DFT results

Q: What does DFT (r2SCAN) give for a (001)-oriented orthorhombic barium dibromide surface (4.9 Å thick)?
A: The calculated energy band gap is 5.64 eV.

Q: What does DFT (r2SCAN) give for the (001) surface of rock-salt GeC (Fm-3m) (15.2 Å film)?
A: The calculated energy band gap is 0.00 eV.

Task: estimate the SCAN result for a (100)-oriented orthorhombic BiLiSeTe surface (Pmn2_1) (6.7 Å thick).
Answer: calculated energy band gap 0.70 eV

Task: estimate the GW (G0W0 from PBE) result for In2AlGaS6 (R3).
Answer: calculated energy band gap 1.39 eV

Q: What does PBE0 give for orthorhombic Na4K4O2I3Cl (Amm2)?
A: The calculated energy band gap is 3.40 eV.

Task: estimate the WC result for a (11-20)-oriented rhombohedral RbCsF2 surface (R-3m) (8.4 Å thick).
Answer: calculated energy band gap 4.56 eV

When Si (Fd-3m) is measured, the band gap is 1.11 eV (298 K).
Task: estimate the WC result for diamond cubic elemental silicon (Fd-3m).
Answer: calculated energy band gap 0.50 eV

Task: estimate the DFT-LDA result for a 2D form of 3R-molybdenum(IV) sulfide (N = 4 layers).
Answer: calculated energy band gap 0.80 eV

Task: estimate the PBE0 result for the (110) surface of sinoite (disilicon dinitride oxide) (4.7 Å thick).
Answer: calculated energy band gap 5.57 eV

Task: estimate the RPBE result for the (001) surface of ZnP2O6 (C2/c) (7.1 Å film).
Answer: calculated energy band gap 1.95 eV

In experiments on ZrO2 (P21/c), the band gap is 5.5 eV.
Task: estimate the HSE06@PBE result for m-zirconium oxide.
Answer: calculated energy band gap 5.58 eV

Q: What does rev-vdW-DF2 give for orthorhombic CoFeSeTe (Pmm2)?
A: The calculated energy band gap is 0.00 eV.

Task: estimate the HSE06@PBE result for a (11-20)-oriented rhombohedral Ga2CS surface (R3m) (5.3 Å thick).
Answer: calculated energy band gap 1.27 eV

Q: What does HSE06@PBE give for a (11-20)-oriented trigonal ZnHgS2 surface (P3m1) (5.9 Å thick)?
A: The calculated energy band gap is 2.80 eV.

Task: estimate the DFT (PBEsol) result for orthorhombic barium metasilicate (P2_12_12_1).
Answer: calculated energy band gap 4.71 eV

Q: What does rev-vdW-DF2 give for tetragonal Ta2HfC3 (I4/mmm)?
A: The calculated energy band gap is 0.00 eV.

Q: What does DFT (PBE) give for a (110)-oriented tetragonal Sn4PbSe5 surface (I4/mmm) (12.0 Å thick)?
A: The calculated energy band gap is 0.46 eV.

Task: estimate the WC result for the (100) surface of LiAgF2 (Pmn21) (9.4 Å film).
Answer: calculated energy band gap 1.01 eV

Q: What does SCAN give for orthorhombic TiZrSe2S2 (Cmmm)?
A: The calculated energy band gap is 0.00 eV.

Q: What does r2SCAN+rVV10 give for tetragonal SnTiBa2O6 (P4/mmm)?
A: The calculated energy band gap is 2.97 eV.

Q: What does DFT (PBE) give for the (010) surface of WMo3N2 (Imm2) (8.5 Å film)?
A: The calculated energy band gap is 0.00 eV.

Task: estimate the DFT (PBE) result for the (11-20) surface of RhCo (P-6m2) (4.0 Å film).
Answer: calculated energy band gap 0.00 eV

Measurements on SnSeS (alloy, P-3m1) find a band gap of 1.59 eV (nanostructure, diffuse reflectance).
Q: What does r2SCAN+rVV10 give for monoclinic SnSeS (P2/m)?
A: The calculated energy band gap is 1.07 eV.

Q: What does LAK give for a (11-20)-oriented trigonal Be2MgAs2 surface (P-3m1) (15.1 Å thick)?
A: The calculated energy band gap is 1.06 eV.

Task: estimate the PBEsol+D3(BJ) result for a 2D form of monoclinic HgCd3Cl5Br3 (Cm) (1-layer).
Answer: calculated energy band gap 2.71 eV

Task: estimate the rSCAN result for orthorhombic SnZrS4 (Imma).
Answer: calculated energy band gap 0.66 eV

In experiments on KHg2 (Imma), the band gap is 0 eV (a metal, no gap).
Task: estimate the DFT (PBE) result for KHg2 (Imma).
Answer: calculated energy band gap 0.00 eV

Measurements on Cd5ZnO6 (alloy, Fm-3m) find a band gap of 1.09 eV (film, ARPES).
Task: estimate the HSE03 result for trigonal Cd5ZnO6 (P31m).
Answer: calculated energy band gap 1.00 eV

Task: estimate the DFT (r2SCAN) result for a (010)-oriented orthorhombic HgCd2SeTe2 surface (Imm2) (4.6 Å thick).
Answer: calculated energy band gap 1.79 eV

In the lab, bulk TaNO (P21/c) shows a band gap of 2.5 eV (approximate value).
Q: What does DFT (PBEsol) give for the (001) surface of beta-TaNO (P21/c) (7.7 Å film)?
A: The calculated energy band gap is 1.90 eV.

Task: estimate the DFT (PBEsol) result for a (010)-oriented monoclinic TiHfSi2 surface (P2_1/m) (9.2 Å thick).
Answer: calculated energy band gap 0.00 eV

Q: What does PBE+D3 give for Sb2SeSI2 (Pmc21)?
A: The calculated energy band gap is 1.22 eV.